Calculations on MgYCr3O8 (space group Cm) with PBE+U yield a heat of formation of -2.59 eV atom⁻¹. With PBEsol, we obtain for CuIn2PS2 (space group I-4m2) a heat of formation of -0.41 eV atom⁻¹. Calculations on Mg2Zn2S3Se (space group P3m1) with PET-OMat-S (machine-learned potential) yield a heat of formation of -1.08 eV atom⁻¹. With LDA, we obtain for InGaAl2O6 (space group R3) (remark: doubtful: it includes the strain energy of another functional's geometry) a heat of formation of -2.64 eV atom⁻¹. Calculations on Nb4Zr2C3 (space group C2/m) with PET-OMAD-S (machine-learned potential) yield a heat of formation of -0.57 eV atom⁻¹. Calculations on La2Fe3AuSi4 (space group P-4m2) with SevenNet-0 (machine-learned potential) (remark: not the ground state) yield a heat of formation of -0.61 eV atom⁻¹. Calculations on TaC (space group R3m) with PBEsol yield a heat of formation of -0.04 eV atom⁻¹. Experimentally, TaC (Fm-3m) has a formation enthalpy of -144.1 kJ/mol, or -0.7467 eV/atom (compiled thermochemical value). With PBE, we obtain for BaTi3O6 (space group P4/mmm) (remark: doubtful: it includes the strain energy of another functional's geometry) a heat of formation of -2.79 eV atom⁻¹. Calculations on B2 IrAl with LDA yield a heat of formation of -0.94 eV atom⁻¹. As measured, it has a formation enthalpy of -185 kJ/mol (give or take 0.018, by direct synthesis calorimetry). Calculations on YInSiGeO7 (space group P1) with MACE-MPA-0 (machine-learned potential) yield a heat of formation of -2.58 eV atom⁻¹. Calculations on CaOsO2Te (space group P4/mmm) with PBE yield a heat of formation of -0.78 eV atom⁻¹. Calculations on MgHf2O5 (space group Cmcm) with PBEsol yield a heat of formation of -3.43 eV atom⁻¹.